Calculated properties

scheelite-type CaMoO4 (I41/a), N substituting for O, 12.5% N by MS2 → computed widest gap near the Fermi level 1.734 eV, computed gap between filled and empty levels 1.014 eV [experiment: undoped CaMoO4 (tetragonal scheelite, I41/a): band gap 3.79 eV (powder, UV-vis diffuse reflectance)]
titanium nickel silicide (TiNiSi2) (Pmmn), (001) slab, 14.5 Å thick by RPBE → surface energy 1.13 J/m2
SnGe2Si3N8 (C2/m), In substituting for Ge, 12.5% In by PBEsol (remark: doubtful) → net spin moment of the cell 0.455 μB, largest spin moment on one atom 0.036 μB
ordered Hf0.5Zr0.5Se2 (C2/m), two-dimensional structure, 1 layer thick by LDA → electron affinity 5.38 eV